## Hf2Y intermetallic [No. 166]
LAK results
density of electronic states g(E) within roughly 0.2 eV on either side of the Fermi level: 0.910 states/eV per atom
⟨v_F⟩: 3.268 10⁵ m/s

## EuCo3Ni2P3 [Cmcm]
PBE+U results
average volume per atom: 13.3 Å^3/atom

## smithsonite (zinc(II) carbonate) [No. 167], uniaxial strain ε = +1% along [1-100]
PET-MAD-S 1.6 (machine-learned potential) results
average volume per atom: 9.4 Å^3/atom
observed: unstrained ZnCO3 (R-3c): volume 9.39 Å³/atom (diffraction)

## Sr2ZrHfO6 [Amm2], started as Amm2
r²SCAN results
remark: doubtful: it includes the strain energy of another functional's geometry
enthalpy of formation: -3.65 eV per atom